YGa2AlN4 in #25 / PBEsol / volume: 12 Å³ per atom
ZrTiV2Mo4N8 in #12 / PET-OMat-S (machine-learned potential) / volume: 10 Å³ per atom
Zr2PtPdGa2 in #187 / PBEsol / volume: 17 Å³ per atom
In3S in #166 / PET-OMat-S (machine-learned potential) / volume: 26 Å³ per atom
Ta4VMo in #123 / PBEsol / volume: 16 Å³ per atom
NbCo in #194 / SevenNet-l3i5 (machine-learned potential) / volume: 14 Å³ per atom
InGa3Se3S in Pm / HSE06+D3 / volume: 26 Å³ per atom
Ni4Cu2Ag2In3Sn in Imm2 / PBEsol / volume: 17 Å³ per atom
HfTa4Si3 in #140 / PBEsol / volume: 16 Å³ per atom
GaSe in #63 / rev-vdW-DF2 / volume: 25 Å³ per atom; vs measured: GaSe (P63/mmc): volume 24.13 Å³/atom (diffraction)
SrMgSe2 in #166 / PBEsol+D3 / volume: 25 Å³ per atom
Tl2SeI4 in #139 / r2SCAN / volume: 42 Å³ per atom
LiBaAlF6 in #149 / r2SCAN / volume: 14 Å³ per atom; vs measured: LiBaAlF6 (P21/c): volume 12.84 Å³/atom (296 K, diffraction)
Sc6Ge2N in Fm-3m / BEEF-vdW / volume: 19 Å³ per atom
PtCu4Ag in #12 / PBEsol / volume: 13 Å³ per atom
AgAlS2 in #43 / PET-OMAD-S (machine-learned potential) / volume: 21 Å³ per atom; vs measured: AgAlS2 (P3m1): volume 18.14 Å³/atom (diffraction)
InAlSe2 in #15 / HSE06 / volume: 28 Å³ per atom
Ga4Al3InAs6Sb2 in #8 / PBEsol / volume: 25 Å³ per atom
Zr3Fe2Cu in P4/mmm / PBEsol / volume: 16 Å³ per atom
Na4SnSe4 in #114 / r2SCAN / volume: 27 Å³ per atom
BaIrAs2 in Cmcm / PBEsol / volume: 22 Å³ per atom
VMo4Sn in #65 / MACE-MPA-0 (machine-learned potential) / volume: 16 Å³ per atom
RuPN in #31 / PBEsol / volume: 11 Å³ per atom
Ti2Mn8AlGa in #115 / PET-OMat-S (machine-learned potential) / volume: 12 Å³ per atom
Fr3IrF6 in #225 / HSE06 / volume: 23 Å³ per atom
Ca4Ag4BiSb3 in #6 / SevenNet-l3i5 (machine-learned potential) / volume: 26 Å³ per atom
Mg2ZnN2 in #139 / r2SCAN / volume: 12 Å³ per atom
ScPd2Ga in #194 / PBEsol / volume: 17 Å³ per atom; vs measured: ScPd2Ga (Fm-3m): volume 15.97 Å³/atom (diffraction)
PdAuCu3 in #15 / EAM (force field) / volume: 14 Å³ per atom
Sr3SeS2 in P-3m1 / PBEsol (remark: doubtful: it relaxed to a cell whose proportions differ from the given one's by over 8%) / volume: 28 Å³ per atom
A15 Nb3Te / LDA / volume: 17 Å³ per atom
Ba5SrS6 in #12 / SevenNet-0 (machine-learned potential) / volume: 33 Å³ per atom